Simulation summary

formula, symmetry, case, functional, remark, result, observed
chalcopyrite CdSiAs₂, I4̄2d, -, G0W0 with the Wannier-Mott model (from r2SCAN), with the binding by the Wannier-Mott model, calculated optical gap by G0W0 and the Bethe-Salpeter equation 1.48 eV; energy of the lowest direct exciton by G0W0 and the Bethe-Salpeter equation 1.48 eV, band gap 1.6 eV
tetragonal Sr₄SbAsO, P4/nmm, -, r²SCAN, -, bulk modulus 46 GPa, -
monoclinic ZrNb₄, C2/m, -, r²SCAN, -, volume 18.9 Å³/atom, -
MgSnP2, I-42d, -, "full matrix elements in PBEsol, on HSE06's bands", -, hole mobility from full matrix elements 130 cm²/(V s), -
trigonal Bi₄MgSe₇, P3̄m1, -, r2SCAN+rVV10, -, formation energy -0.60 eV/atom, -
orthorhombic Pd₂SnBi, Pmmn, -, r2SCAN+rVV10, -, volume 21.0 Å³/atom, -
Mg5In2, Ibam, -, r²SCAN, -, formation energy -0.12 eV/atom, -
orthorhombic K₂Ni₃Se₄, Fddd, "temperature: 600, doping: 19", r2SCAN's bands with HSE06's correction to the gap (with spin-orbit coupling), -, "calculated band gap with spin-orbit coupling, negative for an overlap 1.64 eV", -